formula; space group; case; functional; remark; total magnetic moment per atom [μB per atom]; lab value
FePt2Cu; P4/mmm; -; rSCAN; not the ground state; 1.04; -
CuV2O6; P-1; -1.5% (010) biaxial strain; PBEsol; -; 0.11; -
VFe; Pm-3m; -; PBE; -; 0.40; saturation moment per atom 0.49 μB (CuZn type, 0 K, ordered state)
CrHf4NbN6; P-3m1; uniaxially strained by +2.4% along [0001], zero transverse strain; PBEsol; -; 0.16; -
Mg2Co3Fe3C2; P-4m2; -; LAK; -; 1.14; -
Nb3Co3Ge2Si; P-6; -; PBEsol; doubtful; 0.06; -
L12 FePt3; Pm-3m; -; r²SCAN; not the ground state; 1.16; FePt3 (disordered fcc, Fm-3m): saturation moment per atom 1 μB (disordered by cold working, low temperature)
FeBiBr; Pmn2_1; -; PBEsol; -; 0.72; -
Sr2Lu2Mn4O11; Cmmm; -; PBE+U; -; 0.84; -
Pt2V2S7Te; P3m1; -; LDA; -; 0.06; -
Ca3Co2Pt2P4; P-3m1; -; PBE; -; 0.03; -
Li3Ni3AgO8; R-3m; -; PBEsol; -; 0.18; -
Li3Ni4SnO8; P-1; -; PBE+U; -; 0.06; -
CrNiAs; P-62m; -3.6% biaxial strain in the (0001) plane; PBE; -; 0.93; CrNiAs (P-62m): net moment 0.37 μB/atom (at 4.2 K, from magnetisation, by an Arrott plot, on a polycrystal)
K4NaCrO4; Pmmn; -; PBE+U; -; 0.30; -
VMoS3Se; P3m1; -; LDA; -; 0.00; -
V2S2O11; C2/c; -; PBE+U; -; 0.00; -
YMn3Nb3Ge6; P6mm; biaxially strained by +1.6% in the (0001) plane, cell otherwise fixed; PBEsol; -; 0.46; -
Pb2TiMnO6; P4/mmm; -; LDA; -; 0.30; -
Ce2TaPO8; Cm; -; HSE06+D3(BJ); -; 0.17; -
Ca2LuCoO5; Ima2; -; PBE+U; -; 0.00; -
Fe3Ni2; C2/m; -0.75% uniaxial deformation along [001]; PBEsol; -; 1.74; unstrained Fe0.6Ni0.4 (alloy, Fm-3m): saturation moment per atom 1.8 μB (experimental value quoted from Swartzendruber et al.)
MnAl2Te4; I-42m; +5.4% shear deformation between [001] and [100]; PBE; -; 0.00; -
FeTe; P6_3/mmc; -; r²SCAN; -; 1.39; -
MnCoNi6; P4/mmm; uniaxially strained by -1.5% along [001], zero transverse strain; PBE; -; 1.12; -
BaCo2CO; Fmmm; -; RPBE; -; 0.01; -
Sr2MgOsO6; Fm-3m; -; PBE; -; 0.20; -
Co3Ni3Cd2N2; P4mm; -; LDA; -; 0.31; -
SrMnCu9P4; C2/m; -; PBE; -; 0.00; -
Ag3VO3; I-43m; -; PBE+U; -; 0.00; -
Li4Co3Sn5O16; Cm; -; r²SCAN; -; 0.11; -
CdV3O7; R-3; -; PBE+U; -; 0.00; -